Formula, Symmetry, System, experiment, Theory, Theoretical E_gap [eV]
Ge2 O8 Pb1 Si1, "P2, No. 3", lattice fixed to that of SnGe2SiO8, -, HSE06@PBE, 2.9
Al1 As3 Ga1 In1, "P3m1, No. 156", -, -, DFT-PBE, 0.0
O6 Si2 Sn1, "C222, No. 21", at p = 4 GPa, -, HSE06@PBE, 5.1
Br4 Si1, "P21/c, No. 14", at p = 0.5 GPa, -, PBE0@PBE, 6.1
Au2 Co1 Ni1 Sn4, "P2/m, No. 10", +2% (100) biaxial strain, -, DFT-PBEsol, 0.0
Cd1 Te2 Zn1, "P3m1, No. 156", -, -, RPBE, 0.9
Cu2 In1 O4 Y1, "P-3m1, No. 164", -, -, DFT-HSE06, 2.0
Hf1 O4 Zr1, "P-4m2, No. 115", +0.8% (001) biaxial strain, -, HSE06+D3(BJ), 5.9
Ge1 N4 Si2, "P21/m, No. 11", -, -, HSE06@PBE, 5.2
Ge1 O5 Y2, "C2/c, No. 15", +2.4% (100) biaxial strain, -, HSE06@PBE, 5.9
Co1 Ni1 Ru1 Si6, "I4mm, No. 107", at p = 1.5 GPa, -, optB86b-vdW, 0.0
Cd1 Cl2, "Fm-3m, No. 225", -, "Cd1 Cl2 (R-3m): band gap = 6.4 eV (single crystal, near-normal-incidence reflectance)", PBE+D3(BJ), 1.6
Mn1 Mo1 P2, "P-6m2, No. 187", at p = 3 GPa, -, DFT-HSE06, 0.0
AlPO4, I-4, -, AlPO4 (phase not stated): optical gap = 8.1 eV, HSE06@PBE, 7.6
Ta3VO10, Pm, +0.8% biaxial strain in the (001) plane, -, DFT-r2SCAN, 1.7
Mg6 S4 Se1 Te1, "P3m1, No. 156", -, -, PBE0+D3(BJ), 2.8